DFT-r2SCAN predicts that MoRu8 (I4/mmm, no. 139) has a length of lattice vector a of 8.080 angstrom, a lattice constant c of 3.800 angstrom, a theoretical density of 12.11 g cm⁻³ and an average nearest-neighbour interatomic distance of 2.671 angstrom. DFT-r2SCAN gives Ti15Al6Bi2As (Fmmm, no. 69) a D(E) averaged from about 0.4 eV below to about 0.4 eV above E_F of 0.815 states/eV per atom. Stillinger-Weber (force field) predicts that Cd2HgS2Se (Imm2, no. 44) has an incompressibility of 59 GPa. HSE06+D3 gives C4H6N2Te2Pb (Pmmn, no. 59) (pressure: 1 GPa) a calculated smallest direct gap of 2.414 eV. DFT-PBEsol gives cerium disulfide (P4/nmm, no. 129) a V/N of 20.1 Å³/atom. In the lab, CeS2 (Pnma) shows a volume of 22.42 Å³/atom (diffraction). HSE06+BSE gives BNH5F (Cmc2_1, no. 36) an optical transition energy (median) of 10.03 eV. GFN1-xTB (tight binding) predicts that tungsten disulphide (P-6m2, no. 187) (under biaxial strain of +1.5% in the (0001) plane, other dimensions fixed) (remark: doubtful: it relaxed to a cell whose proportions differ from the given one's by over 8%) has a m_h* (harmonic average over directions) of 0.667 m_e, a strain energy per atom of 5.695 meV atom⁻¹ and an average in-plane normal stress (+ tensile, − compressive) of 3.386 GPa. In the lab, WS2 (single layer, P63/mmc) shows a hole mass of 0.4 m_e (monolayer, film, 110 K, ARPES). rVV10 gives C2H5N3O3 (Cc, no. 9) (pressure: 3 GPa) a V/N of 7.5 Å³/atom. Measurements on C2H5N3O3 (Cc) at ambient pressure find a volume of 8.42 Å³/atom (77 K, diffraction). DFT-PBEsol predicts that InHf5N4 (C2/m) has a ΔE_f of -1.00 eV per atom. GLLB-SC predicts that PbSiCl6 (Fm-3m, no. 225) (remark: doubtful) has a m_h* (harmonic average over directions) of 1.991 m_e. rev-vdW-DF2 predicts that GeAs4STe6 (P-3m1, no. 164) (biaxially strained by +1% in the (0001) plane) has a strain energy per atom of 1.427 meV atom⁻¹ and an average in-plane normal stress (+ tensile, − compressive) of 0.856 GPa. optB86b-vdW predicts that kawazulite (Bi2Te2Se) (+3% [11-20] uniaxial strain) has a V/N of 32.9 Å³/atom. DFT-r2SCAN gives ordered Sn2.5Si0.5Pb2 (Cm, no. 8) a V/N of 36.1 Å³/atom. PET-OMat-S (machine-learned potential) gives Mg4TiSnO8 (P-1) a V/N of 12.6 Å³/atom. non-SCC DFTB (tight binding) predicts that SiO2 (Ia-3d) (-0.75% biaxial strain in the (111) plane) has a strain energy per atom of 0.767 meV atom⁻¹ and an average in-plane normal stress (+ tensile, − compressive) of -0.977 GPa. DFT-PBEsol gives Co6PdGe4 (P3m1, no. 156) a V/N of 12.6 Å³/atom.